{"compound": "Hf2TeSeH2Br2", "space_group": "Pm", "method": "G0W0+BSE", "50th-percentile optical transition energy [eV]": 5.478}
{"compound": "LuAgSe2", "space_group": "P-421m", "method": "DFT-r2SCAN", "lowest zone-center optical phonon frequency (negative if imaginary) [1/cm]": 37.79}
{"compound": "Re5Al", "space_group": "Cmmm", "method": "AM05", "E_form [eV per atom]": 0.1}
{"compound": "Mn4GaSn3", "space_group": "R3", "method": "DFT-r2SCAN", "total magnetic moment per atom [μB/atom]": 1.7}
{"compound": "CsCl-type CoGa", "method": "r2SCAN-L", "cell volume per atom [Å3/atom]": 12, "experiment": "volume 11.98 Å³/atom (diffraction)"}
{"compound": "Nb2MoWSe8", "space_group": "Pm", "method": "MVS", "589 nm reflectivity [%]": 34.47, "index of refraction at 589 nm": 3.704, "extinction coefficient at 589 nm": 0.694, "index of refraction at 193 nm": 1.715, "extinction coefficient at 193 nm": 2.146}
{"compound": "Hf2Ti2Cd2AlGa", "space_group": "Pmm2", "method": "DFT-PBEsol", "D(E) averaged from about 0.4 eV below to about 0.4 eV above EF [states/eV per atom]": 0.802}
{"compound": "Fe2Pt3Mn2", "space_group": "C2/m", "method": "DFT-PBEsol", "remark": "not the ground state", "average nearest-neighbor distance at the 12-coordinate Mn site [angstrom]": 2.704}